First-principles data

According to r²SCAN, BaCoS2O8 (space group C2/m) has a max. atomic spin moment ms of 2.664 μ_B.
According to PBEsol, ScPt2Pb (space group Fm-3m) (on the lattice of ScCo2Pb) has a lowest Γ-point phonon frequency excluding acoustic modes (imaginary reported as negative) of 104.8 cm⁻¹.
At the r2SCAN50 level, SbCrF6 (space group R-3) shows a computed VBM–CBM gap of 8.1 eV.
According to r2SCAN+SOC, CaLuSeS (space group R3m) has a density of electronic states g(E) within roughly 0.2 eV on either side of the Fermi level of 0.325 states/eV per atom and a Fermi velocity averaged over the Fermi surface of 6.647 10⁵ m/s.
According to r²SCAN, Ga5N4P (space group Imm2) has a volumetric mass density of 5.633 g/cm3, a mean nearest-neighbour distance of 1.989 angstrom, an a-axis length of 3.311 angstrom, a unit-cell edge length b of 16.68 angstrom, a unit-cell edge length c of 4.649 angstrom and an average Ga-site bond length (first coordination sphere) of 2.008 angstrom.
At the HISS level, β-ZrSi (space group Cmcm) ((010) plane strained biaxially by +2%) shows a lowest Γ-point phonon frequency excluding acoustic modes (imaginary reported as negative) of 149.4 cm⁻¹.
At the mBEEF level, HfNbSi2C4 (space group P3m1) shows a density of electronic states g(E) within roughly 0.2 eV on either side of the Fermi level of 0.352 states/eV per atom.
At the EAM (force field) level, TiPdNiAu (space group I-4m2) shows a polycrystalline shear modulus in the Voigt-Reuss-Hill approximation of 34.56 GPa, a VRH Young's modulus of 95.62 GPa, a c11 of 159.8 GPa, a c12 of 126.5 GPa, a c13 of 126.0 GPa and a c33 of 154.2 GPa.
According to LAK, Rb2PdOSe (space group Imm2) (shear strain of +5.4% between the [010] and [001] directions) has a computed direct gap Eg,dir of 1.863 eV.
At the LDA level, HfMoSe2Te2 (space group P-6m2) shows a density of electronic states g(E) within roughly 0.2 eV on either side of the Fermi level of 0.419 states/eV per atom.
At the r²SCAN level, W5Ag (space group Cmmm) shows a lowest Γ-point phonon frequency excluding acoustic modes (imaginary reported as negative) of 59.49 cm⁻¹.
According to LDA, K2PI5 (space group I4mm) has a ΔHf of -1.0 eV per atom.
At the HSE06 level, Ga3Al2As4Sb (space group R3m) shows a computed direct gap Eg,dir of 0.672 eV.
At the PBEsol level, ZrNbAs (space group I4/mmm) shows a K0 of 163 GPa.
According to r²SCAN, MgPbSn4Se6 (space group P2/m) (+2.4% shear strain between [001] and [010]) has a lowest Γ-point phonon frequency excluding acoustic modes (imaginary reported as negative) of -59.00 cm⁻¹.
At the PBEsol level, chalcopyrite-type ZnSnP2 (remark: without LO-TO splitting) shows a highest Γ-point phonon frequency of 350 cm⁻¹.
At the HSE06 level, MgTl2SiSe4 (space group I-42m) ((001) plane strained biaxially by +1%) shows a computed direct gap Eg,dir of 1.316 eV, an elastic strain energy of 0.859 meV/atom and an average in-plane stress (tensile positive) of 0.500 GPa.
At the HSE06 level, CdZn6S7 (space group R3m) shows a V/N of 21 Å³ per atom.
According to r2SCAN+SOC, YTiS (space group P4/nmm) has a density of electronic states g(E) within roughly 0.2 eV on either side of the Fermi level of 0.428 states/eV per atom, a max. atomic spin moment ms of 0.705 μ_B and a magnitude of the largest atomic orbital magnetic moment of 0.014 μ_B.
According to HSE06, KICl2 (space group R-3m) (same cell size and shape as RbICl2) has a computed direct gap Eg,dir of 3.660 eV.
According to r2SCAN-L, Ca2Zn3STe4 (space group R3m) has a conduction-band effective mass of 0.16 m0.
At the WC level, BaBiSe3 (space group C2/m) shows a computed VBM–CBM gap of 1.0 eV. As measured, BaBiSe3 (orthorhombic BaBiSe3 type, P212121) has a band gap of 0.9 eV (powder, 300 K, diffuse reflectance).
At the PBEsol level, TiS2 (space group Pa-3) shows a computed VBM–CBM gap of 0.0 eV. In experiments on TiS2 (1T, P-3m1), the band gap is 0.17 eV.
According to PBEsol, NiPdAgIn (space group Pmmm) has a lowest Γ-point phonon frequency excluding acoustic modes (imaginary reported as negative) of 99.77 cm⁻¹.
At the PBEsol level, PtCo2Pd (space group P4mm) shows a c12 of 116.8 GPa, a c13 of 188.9 GPa, a c33 of 311.5 GPa, a c44 of 127.5 GPa, a max. atomic spin moment ms of 1.872 μ_B and a Poisson's ratio (Hill) of 0.312.
At the HSE06 level, Sc3Al4Ge2 (space group P-62m) (remark: doubtful: it includes the strain energy of another functional's geometry) shows a ΔHf of -0.6 eV per atom.
At the PBEsol level, β-SrCN2 (space group R-3m) (shear strain of +3.6% between the [11-20] and [0001] directions) shows an elastic strain energy of 0.389 meV/atom and a shear stress component of 0.214 GPa.
According to PET-OMAD-S (machine-learned potential), Cu2HgSnSe3Te (space group Cm) (-1% biaxial strain in the (010) plane) has a V/N of 25 Å³ per atom.
At the TM level, RbFeO6Cl (space group P312) shows a mh* (harmonic average over directions) of 1.950 m0 and a max. atomic spin moment ms of 1.623 μ_B.
At the PBEsol level, LiInTe2 (space group P-3m1) (at p = 6 GPa) shows a computed VBM–CBM gap of 0.0 eV. As measured, LiInTe2 (tetragonal, I-42d) at ambient pressure has a band gap of 1.5 eV (direct).
At the PET-OMAD-S (machine-learned potential) level, Pt4AsP6N (space group P1) shows a ΔHf of -0.5 eV per atom.
At the PBEsol level, ReAlB4 (space group P6/mmm) shows a K0 of 255 GPa.